alpha-MoO3
functional: r²SCAN+rVV10
heat of formation: -2.07 eV atom⁻¹
lab value: formation enthalpy -745 kJ/mol (orthorhombic, 298 K)

ThAuIn in F-43m
functional: r²SCAN
bulk modulus: 97 GPa

orthorhombic Zn3Cs2Se4 in #72, (010) surface plane
functional: r²SCAN+rVV10
surface energy per unit area: 0.39 J/m2

orthorhombic GaS in #58
functional: HSE
calculated direct gap Eg^dir: 2.93 eV
calculated Eg (with SOC): 2.64 eV
lab value: GaS (P63/mmc): smallest direct gap 3.05 eV, band gap 2.4 eV (approximate)

triclinic Nb4Sc4F27 in #2
functional: HSE
calculated direct gap Eg^dir: 0.69 eV

monoclinic Sr8O9 in #15
functional: r²SCAN
total magnetic moment per atom: 0.00 Bohr magnetons per atom

Al2Ca3Ge3O12 garnet
functional: HSE
calculated direct gap Eg^dir: 5.68 eV
lab value: optical gap 6.0 eV (garnet, approximate, absorption edge near 210 nm, diffuse reflectance)

orthorhombic CdCaO2 in #62, (102) surface plane
functional: r²SCAN
IP: 4.17 eV

rhombohedral Pb2BF7 in #166, (02-21) surface plane
functional: r²SCAN+rVV10
remark: perhaps lowered by a distortion
surface energy per unit area: 0.17 J/m2

Mn2Ni3Al5 in C2/m
functional: r²SCAN
mean atomic volume: 12.5 Å³/atom

monoclinic Mo9Ta4Sb4 in #12
functional: r²SCAN
mean atomic volume: 18.1 Å³/atom

Ba2Ir9Al9 in P4/nmm
functional: r²SCAN+rVV10
heat of formation: -0.90 eV atom⁻¹

triclinic La7Se10 in #2
functional: r²SCAN
total magnetic moment per atom: 0.00 Bohr magnetons per atom

monoclinic ZrHfInLiS6 in #15, (010) surface plane
functional: r²SCAN+rVV10
surface energy per unit area: 0.66 J/m2

tetragonal Ni3CoCa2Si4 in #115
functional: r²SCAN
heat of formation: -0.63 eV atom⁻¹

tetragonal Ti3HfO8 in #115
functional: r²SCAN+U
bulk modulus: 193 GPa

KZnF3 in P63/mmc
functional: GGA-PBEsol
mean atomic volume: 13.8 Å³/atom
lab value: KZnF3 (Pm-3m): volume 13.29 Å³/atom (diffraction)

monoclinic FeAsO4
functional: r²SCAN
maximum local magnetic moment: 3.79 μ_B
saturation magnetic polarisation Js: 0.00 T
energy of the lowest non-ferromagnetic order relative to the ferromagnetic state: -50 meV per magnetic atom
lab value: ordered moment 4.01 μB (for Fe, 4.2 K, time-of-flight neutron powder diffraction)

tetragonal ZrScN2 in #123
functional: r²SCAN
heat of formation: -2.11 eV atom⁻¹

rhombohedral Sc5N4 in #166
functional: r²SCAN
mean atomic volume: 12.9 Å³/atom

hexagonal W4SeS7 in #186
functional: the study of doping limits (r²SCAN+rVV10, against HSE06's band edges)
p-type doping limit above the VBM: -2.03 eV
E_CBM − E_pin for n-type doping: -1.03 eV

trigonal Sn4Cu5Ni2Sb4 in #164
functional: r²SCAN
bulk modulus: 77 GPa

monoclinic BeAg24Ca7F48 in #8, (20-1) surface plane
functional: r²SCAN
remark: may be polar
surface energy per unit area: 0.40 J/m2

hexagonal WVC2 in #194, (10-10) surface plane
functional: r²SCAN
surface energy per unit area: 2.76 J/m2

tetragonal Rh4LaCsSi4 in #123
functional: r²SCAN
mean atomic volume: 21.1 Å³/atom

C49 TiSi2, (151) surface plane
functional: GGA-PBEsol
surface energy per unit area: 1.93 J/m2

K3DySc2O6 in C2/m
functional: HSE
remark: 4f levels left out
calculated direct gap Eg^dir: 5.55 eV
calculated Eg (with SOC): 5.36 eV

trigonal Hf2YN3 in #164
functional: r²SCAN
energy relative to competing phases: 18 meV/atom

triclinic N3H12RbSn4Cl12 in #1
functional: r²SCAN+rVV10
bulk modulus: 11 GPa

monoclinic InRhBa in #14
functional: r²SCAN+rVV10
mean atomic volume: 28.6 Å³/atom

SnGeTe2 in R3m
functional: r²SCAN+rVV10
crystal density: 6.28 g/cc
energy relative to competing phases: 28 meV/atom
atomization energy per atom: 3.28 eV atom⁻¹

tetragonal SnZn3Cu2Ni2 in #122, (110) surface plane
functional: r²SCAN
remark: on (110), nearest to Ni
r2SCAN E_act for surface dissociation of H2 (gas-phase initial state): 0.09 eV